First-principles data

| crystal | space group | case | theory | remark | result | measured |
|---|---|---|---|---|---|---|
| orthorhombic IrNiSi₂ | Pmm2 | - | DFT-PBEsol | - | density of states within about 0.2 eV of the Fermi energy 0.284 states/eV per atom; average band velocity magnitude at EF 5.452 10⁵ m/s; modulus of rigidity (Hill average) 101.0 GPa; Young's modulus (Voigt–Reuss–Hill average) 262.9 GPa; polarization-averaged intraband plasma energy 4.715 eV; orientation-averaged ρλ product 14.68 10⁻¹⁶ Ω m² | - |
| wolframite-type NiMoO₄ | P2/c | +2.4% [100] uniaxial strain, lateral dimensions fixed | DFT-r2SCAN | not the ground state | softest optical mode frequency at q = 0 (negative if unstable) 99.66 cm-1 | - |
| trigonal Be₃MgS₃Se | P3m1 | - | SevenNet-0+D3(BJ) (machine-learned potential) | without LO-TO splitting | ω_max(Γ) 636 cm-1 | - |
| rhombohedral TaTe₂H | R3m | - | optB88-vdW | - | effective mass of electrons 0.47 mₑ | - |
| hexagonal MnB₂ | P6₃/mmc | - | DFT (LDA) | - | density of states within about 0.4 eV of the Fermi energy 0.643 states/eV per atom; near-EF spin polarization 30.78 %; maximum atom-resolved spin moment 0.603 Bohr magnetons | MnB2 (P6/mmm): ordered moment = 2.6 μB (powder, for Mn, neutron diffraction) |
| cubic ordered Ba₀.₅Sr₀.₅GeO₃ | Fm3̄m | - | DFT-HSE06 | - | theoretical minimum direct energy gap 1.516 eV | - |
| trigonal Mg₂CdP₂ | P3m1 | - | DFT-PBEsol | - | volume per atom 19.6 Å3/atom | - |
| rocksalt MgSe | Fm3̄m | +3.6% [001] uniaxial strain, lateral dimensions fixed | r²SCAN+D3(BJ) | - | static dielectric constant 21.0 | - |
| monoclinic ScPt₂Si₂ | C2/m | - | DFT-PBEsol | - | density of states within about 0.2 eV of the Fermi energy 0.330 states/eV per atom; modulus of rigidity (Hill average) 64.00 GPa; Young's modulus (Voigt–Reuss–Hill average) 170.7 GPa; polarization-averaged intraband plasma energy 4.599 eV; orientation-averaged ρλ product 16.04 10⁻¹⁶ Ω m²; polycrystalline Poisson's ratio ν (Hill average) 0.333 | - |
| orthorhombic MoIr | Cmmm | - | HSE12s | doubtful: it relaxed to a cell whose proportions differ from the given one's by over 8% | theoretical energy gap 0.00 eV | MoIr (Pmma): band gap = 0 eV (a metal, no gap) |
| cubic Mn₃GaN | Pm3̄m | - | DFT-PBEsol | doubtful: the cells may be in different spin or electronic states, so their differences needn't come from the stated change | density of states within about 0.2 eV of the Fermi energy 0.680 states/eV per atom | - |
| SnGe2Si2 | R3m | - | PET-OMAD-S (machine-learned potential) | - | second-order elastic constant C44 31.08 GPa; polycrystalline Poisson's ratio ν (Hill average) 0.268; empirical Vickers hardness estimate 5.320 GPa; longitudinal sound speed in the polycrystalline material 4.986 km s⁻¹; transverse acoustic velocity vT in polycrystalline form 2.806 km s⁻¹; θD from the mean sound velocity 323.3 K | - |
| tetragonal SrRhSn | P4/nmm | under uniaxial strain of +3% in the [110] direction | DFT-r2SCAN | - | softest optical mode frequency at q = 0 (negative if unstable) 71.84 cm-1 | - |
| tetragonal PbGaAlS₄ | P4/nbm | - | PET-OMAD-S (machine-learned potential) | - | bulk modulus B0 41 GPa | - |
| RhCu | R-3m | - | DFT-PBEsol | - | ab-plane electron-phonon resistivity at room temperature 9.130 μΩ cm; phonon-limited resistivity along the c axis at room temperature 9.390 μΩ cm; λe-ph 0.334; electron mean free path at room temperature 6.050 nm | - |
| tetragonal CaYPd₂ | P4/mmm | - | DFT (LDA) | doubtful: it includes the strain energy of another functional's geometry | heat of formation -0.78 eV/atom | - |
| monoclinic MnVSe₄ | P2/m | - | r²SCAN+rVV10 | - | density 5.616 g/cm³; mean distance to the closest neighbouring atom 2.483 angstrom; average distance from Mn to its 6 nearest neighbors 2.480 angstrom; average distance from V to its 6 nearest neighbors 2.502 angstrom | - |
| tetragonal Sc₃Ni₂Zn | P4/mmm | - | DFT (LDA) | - | heat of formation -0.47 eV/atom | - |
| orthorhombic ordered BaS₀.₂Se₀.₈ | Immm | - | DFT-r2SCAN | - | softest optical mode frequency at q = 0 (negative if unstable) 51.44 cm-1; mean κ_lat (T = 300 K) 5.011 W/mK; mean phonon thermal conductivity κph at room temperature, excluding phonon-isotope scattering 5.065 W/mK | - |
| hexagonal LaPt₄Ag | P6̄m2 | - | DFT-r2SCAN | - | heat of formation -0.71 eV/atom | - |
| orthorhombic BaScAgS₂Se | Cmcm | pressure: 3 GPa | PET-OMAD-S (machine-learned potential) | - | volume per atom 21.9 Å3/atom | - |
| trigonal Sn₄TiS₄Se₆ | P3m1 | - | rVV10 | without LO-TO splitting | ω_max(Γ) 307 cm-1 | - |
| cubic Ba₂ZrFeO₆ | Fm3̄m | - | PET-OMat-S (machine-learned potential) | - | softest optical mode frequency at q = 0 (negative if unstable) 114.8 cm-1 | - |
| L12 Fe₃Ga | - | - | DFT-PBEsol | - | magnetic moment per atom 1.71 μB per atom | - |